Calculated properties

Within VASP (mBJ), 1-µm-thick GaAs doped at 3×10¹⁶ cm⁻³ is found to have a voltage at breakdown of 29.2 V, a log10(J_tunnel) at VBR of -17.8 A/cm², an ionization threshold energy for electrons of 2.98 eV, an electron vd at breakdown of 0.509 10⁷ cm/s and an E(αp = 10⁴ cm⁻¹) of 0.341 MV/cm. As measured, the (110) surface of Rh (Fm-3m) has a work function of 4.8 eV ((110) face). face-centered cubic Rh(110) was studied in GGA-PBE, where its E_vac − EF equals 4.55 eV. Within r²SCAN, FHoO [F4̄3m] is found to have a V/N of 12.7 Å³/atom. Within r²SCAN, As₃Pd₄Se₅ [R3] is found to have a total magnetic moment per atom of 0.00 Bohr magnetons per atom.